- Co3NiCu [R3m]: EAM (force field) C44 56.15 GPa, Poisson's ratio (Hill) 0.321, aggregate compressional wave velocity VP 5.330 km s⁻¹, aggregate shear-wave velocity VS 2.736 km s⁻¹, elastic Debye temperature θD 407.5 K
- B2 ruthenium monoaluminide: r2SCAN C44 137.2 GPa, Poisson's ratio (Hill) 0.275, aggregate compressional wave velocity VP 6.914 km s⁻¹, aggregate shear-wave velocity VS 3.853 km s⁻¹, elastic Debye temperature θD 539.1 K [observed: Poisson's ratio 0.28 (polycrystal, experimental column of Table 8)]
- NdFeCuSi3 [P-6m2]: PET-OMat-S (machine-learned potential) C44 67.67 GPa, Poisson's ratio (Hill) 0.282, aggregate compressional wave velocity VP 5.759 km s⁻¹, aggregate shear-wave velocity VS 3.171 km s⁻¹, elastic Debye temperature θD 426.2 K
- ScY2InO6 [R3]: MACE-MPA-0 (machine-learned potential) C44 63.58 GPa, Poisson's ratio (Hill) 0.309, aggregate compressional wave velocity VP 6.576 km s⁻¹, aggregate shear-wave velocity VS 3.454 km s⁻¹, elastic Debye temperature θD 480.8 K
- Hg2Zn2S3Se [P3m1]: Stillinger-Weber (force field) C44 24.22 GPa, Poisson's ratio (Hill) 0.340, aggregate compressional wave velocity VP 4.256 km s⁻¹, aggregate shear-wave velocity VS 2.093 km s⁻¹, elastic Debye temperature θD 245.6 K
- Ba2ZrSnO6 [P4/mmm]: rigid-ion Morse (force field) C44 89.48 GPa, Poisson's ratio (Hill) 0.252, aggregate compressional wave velocity VP 6.692 km s⁻¹, aggregate shear-wave velocity VS 3.851 km s⁻¹, elastic Debye temperature θD 523.0 K
- SnSi4C5 [R3m]: PET-OMat-S (machine-learned potential) C44 132.9 GPa, Poisson's ratio (Hill) 0.167, estimated Vickers hardness (empirical correlation) 23.17 GPa, aggregate compressional wave velocity VP 9.599 km s⁻¹, aggregate shear-wave velocity VS 6.070 km s⁻¹, elastic Debye temperature θD 878.2 K
- iridium: PBE C44 270.8 GPa [observed: C44 270 GPa (0 K)]